Computed values

## Sr<sub>2</sub>CoVO<sub>6</sub> (P4/mmm)
DFT-PBEsol results
a-axis length: 3.805 Å
unit-cell parameter c: 7.542 Å
calculated density: 5.796 g/cc
mean nearest-neighbour (NN) spacing: 2.025 Å
d<sub>min</sub>(V–first shell): 1.835 Å
longest V bond length in the first coordination shell: 1.902 Å

## Cd<sub>8</sub>SSe<sub>4</sub>Te<sub>3</sub> (P3m1), +0.5% biaxial strain in the (0001) plane
DFT-PBE results
a-axis length: 4.495 Å
unit-cell parameter c: 29.12 Å
calculated density: 5.311 g/cc
mean nearest-neighbour (NN) spacing: 2.710 Å
d<sub>min</sub>(Cd–first shell): 2.570 Å
longest Cd bond length in the first coordination shell: 2.869 Å

## Ta<sub>2</sub>NbMoCo<sub>8</sub> (P3m1), -1.6% uniaxial strain along [0001]
DFT-PBE results
a-axis length: 4.783 Å
unit-cell parameter c: 7.593 Å
calculated density: 11.29 g/cc
mean nearest-neighbour (NN) spacing: 2.473 Å
d<sub>min</sub>(Ta–first shell): 2.688 Å
longest Ta bond length in the first coordination shell: 2.961 Å

## Mo4SSe7 (P3m1), -1% biaxial strain in the (0001) plane
PBE+D3(BJ) results
a-axis length: 3.228 Å
unit-cell parameter c: 25.39 Å
calculated density: 7.018 g/cc
mean nearest-neighbour (NN) spacing: 2.501 Å
d<sub>min</sub>(Mo–first shell): 2.408 Å
longest Mo bond length in the first coordination shell: 2.527 Å

## Ga<sub>2</sub>AlN<sub>3</sub> (P3m1), +3% uniaxial strain along [11-20]
DFT (LDA) results
a-axis length: 3.126 Å
unit-cell parameter c: 7.630 Å
calculated density: 5.256 g/cc
mean nearest-neighbour (NN) spacing: 1.906 Å
d<sub>min</sub>(Al–first shell): 1.879 Å
longest Al bond length in the first coordination shell: 1.919 Å

## Zn<sub>2</sub>As<sub>2</sub>O<sub>7</sub> (zinc pyroarsenate) (C2/m), -1% biaxial strain in the (010) plane
DFT-r2SCAN results
a-axis length: 6.584 Å
lattice constant b: 8.585 Å
unit-cell parameter c: 4.759 Å
calculated density: 5.003 g/cc
mean nearest-neighbour (NN) spacing: 1.749 Å
d<sub>min</sub>(O–first shell): 1.683 Å

## ordered In<sub>0.2</sub>Ga<sub>0.8</sub>N (R3m)
DFT-PBE results
a-axis length: 3.284 Å
unit-cell parameter c: 40.47 Å
calculated density: 6.111 g/cc
mean nearest-neighbour (NN) spacing: 1.978 Å
d<sub>min</sub>(Ga–first shell): 1.939 Å
longest Ga bond length in the first coordination shell: 2.002 Å

## AuAg<sub>3</sub> (Pmmn)
DFT-PBEsol results
a-axis length: 2.845 Å
lattice constant b: 9.431 Å
unit-cell parameter c: 4.983 Å
calculated density: 12.93 g/cc
mean nearest-neighbour (NN) spacing: 2.845 Å
d<sub>min</sub>(Ag–first shell): 2.845 Å

## InGaO3 (R32), -2.4% biaxial strain in the (0001) plane
DFT-PBE results
a-axis length: 5.216 Å
unit-cell parameter c: 14.43 Å
calculated density: 6.812 g/cc
mean nearest-neighbour (NN) spacing: 2.037 Å
d<sub>min</sub>(O–first shell): 1.982 Å
longest O bond length in the first coordination shell: 2.091 Å

## InGaAl4N6 (Cm), -0.75% uniaxial strain along [010]
DFT-PBEsol results
a-axis length: 11.71 Å
lattice constant b: 3.162 Å
unit-cell parameter c: 7.600 Å
calculated density: 4.598 g/cc
mean nearest-neighbour (NN) spacing: 1.912 Å
d<sub>min</sub>(N–first shell): 1.864 Å

## S (sulphur) (P3<sub>2</sub>21), at 1.5 GPa
PBE+D3(BJ) results
a-axis length: 4.092 Å
unit-cell parameter c: 4.422 Å
calculated density: 2.491 g/cc
mean nearest-neighbour (NN) spacing: 2.080 Å
d<sub>min</sub>(S–first shell): 2.080 Å
longest S bond length in the first coordination shell: 2.080 Å
measured: S (α, Fddd) at ambient pressure: density 2.06 g/cm³

## LiEu4B3N6 (Im-3m)
PBE+U results
a-axis length: 7.443 Å
measured: a = 7.425 Å (X-ray diffraction)